Calculated properties

Crystal & Space group & System & Theory & Remark & Result & measured \\
\hline
hexagonal HfAl₃B₈ & P6/mmm, #191 & - & PET-OMAD-S (machine-learned potential) & - & ΔHf -0.3 eV/atom & - \\
trigonal GaBPSb & P3m1, #156 & - & LAK & - & atomic volume 20 Å³ per atom & - \\
trigonal Sc₃AlN₄ & P3m1, #156 & on the lattice of Ga3AlN4 & DFT-PBE & - & computed band gap 2.9 eV & - \\
tetragonal TiNbTaAl₅ & P4/mmm, #123 & - & DFT-PBEsol & - & elastic modulus C44 98.20 GPa; Poisson's ratio (Voigt–Reuss–Hill average) 0.260 & - \\
trigonal MoTaC₂ & P3̄m1, #164 & - & DFT-r2SCAN & - & computed band gap 0.0 eV & - \\
2H-Si & - & +2.4% uniaxial strain along [11-20] & DFT-PBE & - & strain energy 5.820 meV/atom; uniaxial normal stress (compression negative) 3.761 GPa & - \\
tetragonal YGaN₂ & P4̄m2, #115 & - & DFT-PBEsol & - & elastic Debye temperature θD 340.8 K & - \\
L10 PdAu & P4/mmm, #123 & - & DFT (LDA) & doubtful & electronic density of states near the Fermi level (within about 0.4 eV) 0.964 states/eV per atom & - \\
body-centered cubic V & - & - & DFT-PBEsol & - & unit-cell parameter a 2.959 Å; mass per unit volume 6.532 g cm⁻³; mean nearest-neighbor separation 2.562 Å; mean separation ⟨d⟩ between vanadium and its 8 closest neighbors 2.562 Å & a = 3.03 Å (bcc), density = 6120 kg/m³, or 6.12 g/cm³ (323 K) \\
delta-TiCu & P4/mmm, #123 & - & MACE-MPA-0 (machine-learned potential) & - & atomic volume 14 Å³ per atom & volume = 14.08 Å³/atom (diffraction) \\
trigonal AlBP₂ & P3m1, #156 & - & DFT-PBEsol & - & mass per unit volume 2.628 g cm⁻³; mean nearest-neighbor separation 2.079 Å; unit-cell parameter a 3.486 Å; cell length c 5.988 Å; average distance from the P site to the atoms in its nearest-neighbour shell 2.132 Å & - \\
cubic BaCl2 & Fm-3m & - & HSE06@PBE & - & computed minimum direct energy gap 6.958 eV & - \\